Calculated properties

CrB-type SiY
functional: vdW-DF-cx
average volume per atom: 21.2 A^3/atom

PbSSeSr in P4/mmm, no. 123
functional: LDA
average volume per atom: 26.8 A^3/atom

FLaO3Te in P-1, no. 2, ε_[100] = -0.5%, uniaxial
functional: PET-OMat-S (machine-learned potential)
average volume per atom: 20.4 A^3/atom

Pt4ScY3 in P4/mmm, no. 123
functional: vdW-DF-cx
average volume per atom: 19.7 A^3/atom

AlGa2N3 in P3m1, no. 156, ε_[0001] = -1.5%, uniaxial
functional: rVV10
average volume per atom: 11.5 A^3/atom

coesite (O2Si) in C2/c, no. 15, (010) in-plane biaxial strain of +1%
functional: PBEsol
average volume per atom: 11.8 A^3/atom
observed: unstrained O2Si (C2/c): volume = 11.39 Å³/atom (diffraction)

AgCuGeHgSe4 in I-4, no. 82, (100) in-plane biaxial strain of +1%
functional: r2SCAN
average volume per atom: 25.0 A^3/atom

CaAl2Te4 in P4/nbm, +0.5% biaxial strain in the (001) plane
functional: PBEsol
average volume per atom: 30.4 A^3/atom

LaNiSi in I41md, no. 109
functional: MACE-MPA-0 (machine-learned potential)
average volume per atom: 20.5 A^3/atom

Cs2H5KOZr in I4mm, no. 107, ε_[100] = +0.5%, uniaxial
functional: PBEsol
average volume per atom: 20.0 A^3/atom

Ca2OS in R-3m, no. 166
functional: PET-OMat-S (machine-learned potential)
average volume per atom: 18.4 A^3/atom

cubic BaF2 in Fm-3m, no. 225, (001) in-plane biaxial strain of -2%
functional: PBEsol
average volume per atom: 18.8 A^3/atom
observed: unstrained BaF2 (Fm-3m): volume = 19.86 Å³/atom (diffraction)